Simulation summary

In experiments on KF (Fm-3m), the bulk modulus is 29.3 GPa (NaCl type, mean cation polyhedral modulus, equals crystal's by symmetry). PBEsol gives potassium fluoride (KF) (space group Fm-3m) a compression modulus of 34 GPa. PBE gives hcp hafnium (space group P6₃/mmc) a density of states within about 0.2 eV of the Fermi energy of 0.781 states/eV per atom and a Fermi velocity averaged over the Fermi surface of 4.002 10⁵ m/s. PBE gives ZrTaC₂ (space group P4/mmm) (1/1 superlattice) a V/N of 12.0 Å³ per atom. LAK gives ZnGa2O4 (space group Fd-3m) (on the lattice of ZnAl2O4) a computed min. direct gap of 4.361 eV. PBE+D3(BJ) predicts that carbon (C) (space group Fd-3m) ((001) plane strained biaxially by -1%) has a strain energy of 4.096 meV atom⁻¹ and an average in-plane stress (σxx + σyy)/2 (tensile > 0) of -11.70 GPa. In the lab, ScCuO2 (R-3m) shows an optical gap of 3.88 eV (3-layer polytype, powder, UV-vis absorption spectra). PBE+U predicts that 3R-ScCuO₂ has a computed band gap of 2.58 eV. Experiment gives CsF (Fm-3m) a band gap of 9.9 eV. GW (G0W0@PBEsol) gives rock-salt CsF (space group Fm-3m) a computed band gap of 8.28 eV. PBE predicts that TaMo (space group Cmmm) has a density of states within about 0.2 eV of the Fermi energy of 0.722 states/eV per atom and a Fermi velocity averaged over the Fermi surface of 6.488 10⁵ m/s. r2SCAN predicts that TiTa₂Ru₃ (space group P4/mmm) has a ΔHf of -0.51 eV atom⁻¹. Measurements on Lu (P63/mmc) find a resistivity of 76.6 μΩ cm (in the basal plane, 295 K, handbook value), a resistivity of 34.7 μΩ cm (along c, 295 K, handbook value) and an electron–phonon coupling constant of 0.31. r2SCAN predicts that hexagonal close-packed lutetium has a basal-plane ρe-ph at 300 K of 73.02 μΩ·cm, a ρph(300 K) along c of 32.06 μΩ·cm, an electron-phonon interaction constant lambda of 0.656 and an average distance an electron travels between collisions at 300 K of 2.278 nm. PBEsol gives niobium phosphide (NbP) (space group I4₁md) (at 3 GPa) a relative volume change of -1.475 %. PBEsol predicts that WSiC₂ (space group P6₃mc) has a density of states within about 0.2 eV of the Fermi energy of 0.362 states/eV per atom, a polycrystalline shear modulus in the Voigt-Reuss-Hill approximation of 115.1 GPa, an E_Hill of 296.8 GPa, an elastic constant C11 of 412.9 GPa, an elastic constant C12 of 153.4 GPa and an elastic constant C13 of 125.3 GPa. Experiment gives unstrained SnO2 (P42/mnm) a thermal conductivity of 0.295 W/(cm K) (ceramic, 338.2 K, 98 wt% SnO2, bulk density 6.5 g/cm3) and a thermal conductivity of 98 W/(m K) (along c, 300 K). Experiment gives unstrained SnO2 (rutile, P42/mnm) a thermal conductivity of 55 W/(m K) (in the basal plane). PET-MAD-S 1.6 (machine-learned potential) predicts that tetragonal rutile tin dioxide (-0.5% uniaxial deformation along [001]) has a lowest zone-centre optic mode frequency (negative when imaginary) of 109.4 cm⁻¹, a direction-averaged lattice contribution to the thermal conductivity at 300 K of 43.77 W/(m K), a phonon thermal conductivity κph in the plane normal to c at 300 K of 36.34 W/(m K), a c-axis lattice thermal conductivity at 300 K of 58.63 W/(m K) and a direction-averaged lattice contribution to the thermal conductivity at 300 K with every element isotopically pure of 46.44 W/(m K). Experiment gives MgZnO2 (alloy, P63mc) a band gap of 4.5 eV (film). GW (G0W0@PBE) predicts that MgZnO2 (space group P4/mmm) (+4.5% shear strain between [001] and [100]) has a computed band gap of 3.13 eV. PBEsol predicts that TaWMoN3 (space group P3m1) has a V/N of 10.2 Å³ per atom. r2SCAN gives InSn₃ (space group I4/mmm) a ΔHf of 0.17 eV atom⁻¹.